At the LDA level, ordered In0.5Sc0.5N (space group P4/mmm, #123) shows a lowest zone-center optical phonon frequency (negative if imaginary) of 149.1 cm^-1.
According to RPBE, MnFeNi6 (space group P4/mmm, #123) (remark: doubtful: it includes the strain energy of another functional's geometry) has a ΔE_f of -0.1 eV atom⁻¹.
At the MACE-MPA-0 (machine-learned potential) level, ordered Ga0.75Al0.25As (space group Amm2, #38) (strained +6.75% in shear between [100] and [010]) shows a lowest zone-center optical phonon frequency (negative if imaginary) of 59.83 cm^-1.
According to rev-vdW-DF2, PbZnS2 (space group P-6m2, #187) has a directional harmonic mean hole mass ⟨1/m_h*⟩⁻¹ of 1.223 m_0.
According to PBE, PbHg6S7 (space group R3m) has a lattice parameter a of 4.265 angstrom, a lattice constant c of 75.18 angstrom, a crystallographic density D_x of 6.877 g/cm³ and an average nearest-neighbour interatomic distance of 2.611 angstrom.
At the LDA level, CoCuAl5 (space group Cm, #8) (+2.4% axial strain in the [010] direction) shows a mean atomic volume of 14 Å3/atom.
At the r2SCAN level, CdSbSnI (space group Pmmn, #59) shows a density of electronic states g(E) within roughly 0.2 eV on either side of the Fermi level of 0.335 states/eV per atom.
According to PBE+D3(BJ), ordered Zn0.5Hg0.5I2 (space group P-4m2, #115) ((001) biaxial strain, ε = -2.4%) has an energy difference ΔE with respect to the unstrained lattice of 3.998 meV atom⁻¹ and a mean biaxial stress (tension positive) of -0.735 GPa.
At the GLLB-SC level, Cu3NbSe2S2 (space group Cmm2, #35) ((001) biaxial strain, ε = +0.5%) shows a directional harmonic mean hole mass ⟨1/m_h*⟩⁻¹ of 0.662 m_0.
At the SevenNet-l3i5+D3(BJ) (machine-learned potential) level, sodium lanthanum titanate (space group I-42m, #121) ((100) biaxial strain, ε = +1.2%) shows an energy difference ΔE with respect to the unstrained lattice of 3.417 meV atom⁻¹ and a mean biaxial stress (tension positive) of 3.875 GPa.
According to revPBE, NbP (space group I41md) (+1% biaxial strain in the (001) plane) has a lowest zone-center optical phonon frequency (negative if imaginary) of 175.8 cm^-1.
According to r2SCAN+rVV10, VFeP2S6 (space group C2, #5) ((001) biaxial strain, ε = +1%) has a net magnetization of 0.1 μB/atom.
At the LDA level, ordered W0.2Mo0.8 (space group I4/m, #87) ((100) biaxial strain, ε = +1.5%) shows a density of electronic states g(E) within roughly 0.2 eV on either side of the Fermi level of 0.583 states/eV per atom, an energy difference ΔE with respect to the unstrained lattice of 9.901 meV atom⁻¹ and a mean biaxial stress (tension positive) of 7.244 GPa.
According to PET-MAD-S 1.6 (machine-learned potential), ordered Ga0.5Al0.5As0.5Sb0.5 (space group P3m1, #156) (+3.6% axial strain in the [1-100] direction) has a lowest zone-center optical phonon frequency (negative if imaginary) of 56.27 cm^-1.
According to PBE+D3(BJ), AlBAs2 (space group P-6m2, #187) has an incompressibility of 50 GPa.
According to HSE06, MgCd2PAs (space group P3m1, #156) (remark: doubtful: the step to a band edge, which was taken from another method's bands, may not hold here) has a theoretical energy gap of 0.9 eV.
According to LDA, La2RuAlO6 (space group I4/m) has a density of electronic states g(E) within roughly 0.2 eV on either side of the Fermi level of 0.466 states/eV per atom, a spin polarization around the Fermi energy of -68.64 % and a maximum atom-resolved spin moment of 0.687 Bohr magnetons.
At the bond-order (force field) level, gallium arsenide (+1.5% axial strain in the [110] direction) (remark: without LO-TO splitting) shows an ω_max(Γ) of 303 cm^-1. When unstrained GaAs (F-43m) is measured, the highest zone-centre phonon is 269 cm⁻¹ (far-infrared ellipsometry).
According to PBEsol, MgZnO2 (space group Cm) has a static dielectric constant ε_0 of 8.
At the PBE level, Tm9Ni7Zn12In2 (space group Fm-3m) shows a lattice parameter a of 13.13 angstrom.
According to PET-OMat-S (machine-learned potential), ZrSi5Ge6 (space group P3m1, #156) has a ΔE_f of 0.1 eV atom⁻¹.
At the r2SCAN level, TaWMo2Se8 (space group Pmm2, #25) shows a theoretical energy gap of 0.0 eV.
At the HSE06@PBE level, SrGeTeO6 (space group P312) shows a theoretical minimum direct band gap of 5.285 eV.
According to PET-OMAD-S (machine-learned potential), ilmenite-type LiNbO3 (space group R-3) (at 8 GPa) (remark: without LO-TO splitting) has an ω_max(Γ) of 778 cm^-1. In experiments on LiNbO3 (R-3) at ambient pressure, the highest zone-centre phonon is 738 cm⁻¹ (powder, Raman scattering).
According to PBEsol, Na (space group Im-3m) has a density of electronic states g(E) within roughly 0.2 eV on either side of the Fermi level of 0.463 states/eV per atom, a ⟨v_F⟩ of 10.54 10⁵ m/s, a G_VRH of 2.73 GPa, a Young's modulus (Voigt–Reuss–Hill average) of 7.33 GPa, a single-crystal elastic constant C11 of 8.65 GPa and a single-crystal elastic constant C12 of 7.31 GPa. In the lab, it shows a shear modulus of 2.53 GPa (bcc, 298 K), a Young's modulus of 6.8 GPa (bcc, 298 K), a C11 of 7.4 GPa (bcc, single crystal, 300 K, adiabatic) and a C12 of 6.3 GPa (single crystal, 298 K).
At the PET-OMat-S (machine-learned potential) level, K3Au3Sb2 (space group R-3m, #166) (+1.5% axial strain in the [0001] direction) (remark: without LO-TO splitting) shows an ω_max(Γ) of 179 cm^-1.
According to PBE, an isolated sheet of NbPtS4 (in-plane ε_xx = ε_yy = +2.4%) has a vacuum work function of 5.5 eV.
According to r2SCAN+rVV10, germanium telluride (space group Ibam, #72) has a crystallographic density D_x of 4.632 g/cm³, an average nearest-neighbour interatomic distance of 2.766 angstrom, a lattice parameter a of 10.27 angstrom, a lattice parameter b of 13.94 angstrom, a lattice constant c of 4.013 angstrom and a d_min(Ge–any atom) of 2.766 angstrom. As measured, GeTe (rhombohedral, low-temperature, R3m) has a density of 6.29 g/cm³ (x-ray density).
At the PW91 level, YAlN2 (space group P3m1) shows a theoretical energy gap of 1.8 eV.
According to Stillinger-Weber (force field), Cd4S2SeTe (space group P3m1) has a lowest zone-center optical phonon frequency (negative if imaginary) of 47.72 cm^-1.
At the rVV10 level, WRe3O12 (space group Pmm2, #25) shows a mean atomic volume of 13 Å3/atom.
At the PBE level, Fe10Bi4As (space group R-3m, #166) shows a net magnetization of 1.7 μB/atom.